DFT results

Compound  Symmetry  System  Method  Bulk modulus [GPa]  experiment
alpha-LiFePO4  -  -  r2SCAN+U  100  bulk modulus = 99 GPa (olivine, powder, 300 K, equation of state from X-ray diffraction)
scandium iridium boride (Sc2Ir6B)  Fm-3m  -  PBEsol  274  -
Sr2MnO4  I4/mmm  -  r2SCAN+U  138  bulk modulus = 129 GPa (layered perovskite, quoted from earlier high-pressure experiment)
strontium cadmium zinc selenide (SrCd2ZnSe4)  I-4  -  r2SCAN+rVV10  49  -
Nb3TeI7  P3m1  -  r2SCAN+rVV10  28  -
magnesium manganese fluoride (Mg2MnF6)  P-31m  -  r2SCAN  96  -
lead cadmium oxide (PbCd2O4)  Pbam  -  r2SCAN  137  -
gamma-TiAl  P4/mmm  -  r2SCAN  114  TiAl (γ, P4/mmm): bulk modulus = 111 GPa
Ba2MnTe3  Pnma  -  r2SCAN+rVV10  34  -
Pt-Ga compound Pt3Ga7  Im-3m  -  r2SCAN  129  -
CrB-type ZrAl  Cmcm  -  r2SCAN  115  -
zirconium nickel antimonide (Zr4NiSb)  P4/mcc  non-spin-polarized  r2SCAN  116  -
hafnium nickel telluride (Hf6NiTe2)  P-62m  -  r2SCAN  132  -
MgBeGe2As4  I-4  -  r2SCAN+rVV10  69  -
Mg4VO5  C2/m  -  r2SCAN+U  170  -
dysprosium chromium oxide (Dy3CrO6)  R-3  -  r2SCAN  166  -
ZnAlAsSe  Pmn21  -  r2SCAN+rVV10  71  -
Hf3Re2Au  P4/mmm  -  r2SCAN  187  -
strontium copper oxide (SrCu3O4)  Pm-3n  -  r2SCAN+U  153  -
vanadium beryllium carbide (V4BeC2)  Cmcm  -  r2SCAN  226  -
sodium lithium beryllium fluoride (Na2LiBe2F7)  P-421m  -  r2SCAN  42  -
CaCdSe2  Pmn21  -  r2SCAN+rVV10  43  -
copper magnesium vanadium oxide (CuMgVO4)  Cmcm  -  r2SCAN  130  -
GaPO4  F-43m  -  PBEsol  119  -
Rh  Pm-3m  -  r2SCAN  204  Rh (fcc, Fm-3m): bulk modulus = 276 GPa
bismuth iridium oxide (Bi6IrO12)  R-3  -  r2SCAN  76  -
PdAu  I41/amd  -  r2SCAN  169  -
Cu2CdSiSe3S  Cm  -  r2SCAN  70  -
zirconium copper silicide (ZrCu2Si2)  I4/mmm  -  r2SCAN  155  -
Cd4Ga2O7  P63/mmc  -  r2SCAN  132  -
iron copper germanide (Fe2CuGe2)  Pmma  -  r2SCAN  119  -
barium niobium oxide (BaNb7O9)  P4/mmm  -  PBEsol  218  -